Computed values

HSE06 hybrid DFT predicts that AuCuH2S2 in Cmme, no. 67 has a calculated lowest direct bandgap of 2.85 eV. HSE06 hybrid DFT gives NaBaCoH6 in P4/nmm a calculated lowest direct bandgap of 4.17 eV. r2SCAN, for the best-conducting or the mean polarisation predicts that ScMoC2 in Pmmn (wavelength: 633, thickness: 10) (remark: above a zero of ε1 at 0.86 eV that is too damped to count) has a lowest plasmon energy for the most conductive or the average polarisation of 16.60 eV. r2SCAN meta-GGA gives CuLiP in P4/nmm, no. 129 an atomic volume of 14.0 Å^3/atom. HSE06 hybrid DFT predicts that WMoSe4 in R3m (carriers: holes) has a minimum same-k energy spacing between the topmost valence band and the next near the valence band maximum in HSE06 of 0.41 eV and an average in-plane hole effective mass (HSE06) of 0.65 m_e. r2SCAN meta-GGA predicts that NaLi2Sb in Imm2 has an atomic volume of 20.2 Å^3/atom. HSE06 hybrid DFT gives KBrF2 in R-3m, no. 166 an electronic contribution to the dielectric constant of 2.06, a lowest Γ-point optical vibrational wavenumber of 96 cm⁻¹ and a highest zone-centre phonon wavenumber with the longitudinal-optical (LO) correction of 522 cm⁻¹. HSE06+D3 gives Bi2TeSe2 in R3m, no. 160 an atomic volume of 28.8 Å^3/atom. In experiments on Bi2TeSe2 (R-3m), the volume is 29.43 Å³/atom (diffraction). r2SCAN meta-GGA predicts that LaAcIn in P63/mmc has a ρ_calc of 7.58 g/cm^3, a formation energy ΔEcp relative to the most competing phases of 29 meV/atom, an E_coh of 3.72 eV per atom and a D(EF) of 1.26 per eV per atom. optB86b-vdW predicts that SrMg4Sb2Te2 in P-3m1 has an E_f of -0.79 eV per atom. vdW-DF-cx gives Cs2Ag3Cl in P-3m1 an atomic volume of 34.3 Å^3/atom. r2SCAN meta-GGA gives CoScBC in P4/nmm, no. 129 a ρ_calc of 4.91 g/cm^3, an E_coh of 6.13 eV per atom and a D(EF) of 0.428 per eV per atom. Boltzmann equation in PET-MAD, on a structure that the potential relaxed and DFT didn't predicts that Ac4La2O6Te3 in I4/mmm, no. 139 (temperature: 300) has an average lattice thermal conductivity at room temperature from the Boltzmann transport equation with a machine-learned potential of 8.11 W/mK, an isotopically pure mean κL at room temperature (MLIP, BTE) of 8.33 W/mK, a phonon ⟨Γ/ω⟩ at room temperature (MLIP, BTE) of 1.2 %, a relative weight of the Wigner coherence term in κ_lat at room temperature (BTE with an ML interatomic potential) of 2 %, a four-phonon scattering fraction for heat-carrying phonons at room temperature (BTE, MLIP) of 10 % and a κ-weighted median phonon MFP (MLIP, BTE, 300 K) of 38.2 nm. the learned potential PET-MAD, at its own relaxed structure and not DFT's predicts that LaZn2SiP in P3m1 has a V_atom (MLIP) of 20.88 Å^3/atom, a formation energy predicted by a machine-learning potential of -0.652 eV per atom and an energy with respect to competing phases using a machine-learning interatomic potential of 97 meV/atom. r2SCAN, averaged at 300 K predicts that OsCrAs4 in P2/m, no. 10 has a ⟨mh*⟩ of 1.51 m_e. perturbation theory for the dielectric response (r2SCAN) gives ordered BiI2.5Cl0.5 in P1, no. 1 an ε∞ (polaron model input) of 5.61. r2SCAN meta-GGA gives chalcopyrite InLiTe2 in I-42d, no. 122 an electronic contribution to the dielectric constant of 6.44. self-consistent phonons (a learned potential corrected by r2SCAN, on DFT's structure as the potential relaxed it when warm) predicts that BaAgH3 in Pm-3m (temperature: 300) has a minimum static SCPH frequency in the supercell at room temperature with a machine-learned potential corrected to r2SCAN of -35 cm⁻¹, a SCPH static frequency of the lowest cell-doubling phonon at room temperature with an r2SCAN-corrected MLIP of -35 cm⁻¹, a static frequency of the lowest-lying zone-centre optic mode at room temperature by SCPH with an interatomic potential corrected to the r2SCAN level of 75 cm⁻¹ and an anharmonicity measure σ at room temperature from SCPH with an r2SCAN-corrected potential of 0.53. r2SCAN+rVV10 gives HgNa2O2 in I4/mmm, no. 139 a hole effective mass in the heaviest direction of 3.76 m_e, an energy separation between the highest and second-highest valence bands at the VBM k-point of 0.00 eV, a minimum energy separation to the next conduction band for states near the CBM of 2.31 eV, a smallest energy separation to the next band among states near the valence band maximum of 0.00 eV, an absolute CBM offset between spin channels of 0.00 eV and a depth of the highest opposite-spin valence state below the valence band maximum of 0.00 eV. Boltzmann equation in PET-OMat, on a structure that the potential relaxed and DFT didn't predicts that Tm5Li3P2S6 in R3m, no. 160 (temperature: 300) has a relative weight of the Wigner coherence term in κ_lat at room temperature (BTE with an ML interatomic potential) of 3 %, a four-phonon scattering fraction for heat-carrying phonons at room temperature (BTE, MLIP) of 8 % and a κ-weighted median phonon MFP (MLIP, BTE, 300 K) of 26.7 nm. r2SCAN meta-GGA predicts that calcite-type ScBO3 in R-3c has a ρ_calc of 3.44 g/cm^3, a formation energy ΔEcp relative to the most competing phases of -18 meV/atom and an E_coh of 7.02 eV per atom. Experimentally, ScBO3 (R-3c) has a density of 3.45 g/cm³ (calcite type). r2SCAN meta-GGA gives Ga2NiY in Cmcm, no. 63 an atomic volume of 17.8 Å^3/atom. Experiment gives it a volume of 17.18 Å³/atom (diffraction). anisotropic Eliashberg theory in PBEsol predicts that NaY2Po3 in P-3m1 has an anisotropic Eliashberg Tc of 0.0 K. HSE06 hybrid DFT gives Cs2Sr2C3O9 in I2_13, no. 199 a calculated electronic band gap of 6.49 eV.